compound & space group & case & experiment & method & remark & result \\
\hline
ZnTiCO & No. 160 & - & - & DFT-HSE06 & - & calculated energy band gap 0.91 eV \\
cubic CdF2 & - & - & optical gap 8.0 eV (reflection spectroscopy) & GW (G0W0 from PBE) & - & calculated energy band gap 5.41 eV \\
ordered Mg0.5Cd0.5CuO2 & No. 99 & - & - & WC & - & near-Fermi-level density of states (DOS, window half-width ≈ 0.2 eV) 0.273 states/eV per atom \\
ZnGeTi2O6 & No. 146 & - & - & DFT-r2SCAN & - & volume per atom 11.1 Å^3/atom \\
4H-SiC & - & (10-10) in-plane biaxial strain of -0.5% & unstrained SiC (4H, P63mc): electron mass 0.36 m_e (conductivity) & DFT-PBE & doubtful & conduction-band effective mass 0.36 m_0 \\
2H-WSe2 & - & +4.5% [1-100]/[0001] shear strain & WSe2 (1H monolayer, P63/mmc): hole mass 0.42 m_e (monolayer, doped, scanning SET compressibility) & DFT (LDA) & - & harmonic mean of the directional hole effective masses 0.836 m_0 \\
ordered In0.5Ga0.5P0.5Sb0.5 & No. 25 & (001) in-plane biaxial strain of -2.4% & - & DFT (LDA) & - & volume per atom 25.4 Å^3/atom \\
Mn2FeNi3 & No. 47 & - & - & DFT-PBEsol & - & volume per atom 10.6 Å^3/atom \\
CoSe & No. 194 & external pressure of 8 GPa & CoSe (P63/mmc) at ambient pressure: volume 15.12 Å³/atom (diffraction) & optB88-vdW & - & volume per atom 13.9 Å^3/atom \\
RbTl2CrO3 & No. 62 & - & - & PBE+U & - & cell parameter a 7.455 Å; b lattice parameter 7.103 Å; unit-cell edge length c 11.21 Å \\
ordered Cd0.5Zn0.5Te & No. 115 & (110) in-plane biaxial strain of +2.4% & - & DFT-PBEsol & - & min. optical phonon freq. at Γ (imag. as negative) 42.36 1/cm \\
NbMoN2 & No. 174 & - & - & DFT-PBEsol & - & near-Fermi-level density of states (DOS, window half-width ≈ 0.4 eV) 0.478 states/eV per atom \\
YC2 & P6/mmm & - & - & DFT-PBE & without LO-TO splitting & top zone-centre optical mode 466 1/cm \\
MgO & Fm-3m & +3% uniaxial strain along [111], other dimensions held & - & PBEsol+D3 & - & conduction-band effective mass 0.32 m_0 \\
Rb2VNbO6 & No. 225 & at the lattice parameters of Rb2TaNbO6 & - & DFT-HSE06 & - & calculated energy band gap 1.49 eV \\
rhombohedral CsGeBr3 & No. 160 & - & - & WC & - & calculated energy band gap 0.49 eV \\